First-principles data

compound & space group & theory & atomic volume [Å³/atom] & experimental value \\
\hline
Cu2SiSe3 & Cc & HSEsol & 20.3 & - \\
2H-LiNbS2 & P63/mmc & HSE06 hybrid DFT & 15.6 & volume = 15.49 Å³/atom (diffraction) \\
La4Ga2Sn5 & C2/m & r2SCAN meta-GGA & 29.8 & - \\
CaSc2Te4 & P2/m & r2SCAN meta-GGA & 31.8 & - \\
Zr7Te & Fm-3m & r2SCAN meta-GGA & 22.6 & - \\
Ti5C4O & R-3m & r2SCAN meta-GGA & 10.1 & - \\
ZnZrCl6 & P-31c & r2SCAN+rVV10 & 24.8 & - \\
AgGaGeS4 & P1 & r2SCAN meta-GGA & 23.0 & - \\